Computed values

When NbW2 [I4/mmm] ((001) plane strained biaxially by -0.8%) is calculated with PET-MAD-S 1.6 (machine-learned potential), the volume per atom is 16.5 Å³/atom.
We ran DFT (PBE) on orthorhombic tridymite (SiO2) [C2221] (-1% uniaxial strain along [010]) and found that its volume per atom is 15.6 Å³/atom. As measured, unstrained SiO2 (C2221) has a volume of 15.08 Å³/atom (diffraction).
When V2NbN3 [P-6] is calculated with rSCAN, the volume per atom is 10.0 Å³/atom.
When ordered Hf0.25Ti0.75O2 [C2/m] is calculated with GFN1-xTB (tight binding), the volume per atom is 9.7 Å³/atom.
We ran PBE+U on LiV2Bi3O8 [Cm] and found that its volume per atom is 15.3 Å³/atom.
We ran GFN1-xTB (tight binding) on ordered Sn0.25Si0.75 [R3m] and found that its volume per atom is 24.1 Å³/atom.
We ran DFT (PBE) on TiTaGe4 [F222] and found that its volume per atom is 16.3 Å³/atom.
When SnSi2Ge3 [Cc] ((001) plane strained biaxially by +1.5%) is calculated with r2SCAN meta-GGA, the volume per atom is 24.0 Å³/atom.
When Ag2CuSn [Pmn2_1] ((001) plane strained biaxially by -0.5%) is calculated with DFT (PBEsol), the volume per atom is 16.7 Å³/atom.
When K5SeCl3 [P-62m] is calculated with MACE-MPA-0+D3(BJ) (machine-learned potential), the volume per atom is 41.9 Å³/atom.
We ran PET-MAD-S 1.6 (machine-learned potential) on Ta3V3GaGe [R3] ((10-10) plane strained biaxially by +1.5%) and found that its volume per atom is 15.5 Å³/atom.
When Li2AgPd [Fm-3m] is calculated with r2SCAN meta-GGA, the volume per atom is 14.1 Å³/atom.
When InSc3O6 [Pm] is calculated with r2SCAN meta-GGA, the volume per atom is 12.6 Å³/atom.
When alpha-PbO2-type SnO2 is calculated with rigid-ion Morse (force field), the volume per atom is 11.8 Å³/atom. Experiment gives SnO2 (P42/mnm) a volume of 11.92 Å³/atom (diffraction).
We ran PET-OMat-S (machine-learned potential) on Sc6Cr2CN [Fm-3m] and found that its volume per atom is 18.0 Å³/atom.
We ran PET-MAD-S 1.6 (machine-learned potential) on ordered In0.25Ga0.25Al0.5N [Pm] and found that its volume per atom is 11.9 Å³/atom.
When ordered Mg0.5Zn0.5O [Cm] (Cm atomic arrangement with 50% mixed pairs) is calculated with WC, the volume per atom is 12.0 Å³/atom.
When ordered Ga0.5Al0.5P [Pmc2_1] is calculated with GFN1-xTB (tight binding), the volume per atom is 21.9 Å³/atom.
We ran DFT-LDA on ZnSnN2 [R3m] ((0001) plane strained biaxially by +2%) and found that its volume per atom is 13.5 Å³/atom.
We ran SevenNet-0 (machine-learned potential) on Ta2GaAl [Pmmm] (-2.25% biaxial strain in the (001) plane) (remark: doubtful: it relaxed to a cell whose proportions differ from the given one's by over 8%) and found that its volume per atom is 16.5 Å³/atom.
When Heusler MnFe2Al [Fm-3m] (+2.4% uniaxial strain along [110]) is calculated with DFT (PBEsol) (remark: not the ground state), the volume per atom is 11.1 Å³/atom.
When Sn2CO2 [I-4m2] is calculated with PBE+D3(BJ), the volume per atom is 14.6 Å³/atom.
We ran SevenNet-l3i5 (machine-learned potential) on Cu2ClF [P4/mmm] (remark: doubtful: it relaxed to a cell whose proportions differ from the given one's by over 8%) and found that its volume per atom is 15.3 Å³/atom.
When AlGaMgO4 [R3m] is calculated with SevenNet-l3i5+D3(BJ) (machine-learned potential), the volume per atom is 10.4 Å³/atom.